First-principles data

1. Li2ZrTeO6 (R3), -1.6% biaxial strain in the (0001) plane: PBE lattice constant a 5.140 Å, lattice constant c 14.19 Å, density 5.045 g/cm³, mean distance to the nearest neighbour 1.960 Å, shortest distance from Li to its first shell of neighbours 1.971 Å, longest distance from Li to its first shell of neighbours 1.983 Å; vs observed: unstrained Li2ZrTeO6 (R3): a = 5.173, c = 13.851 Å (diffraction)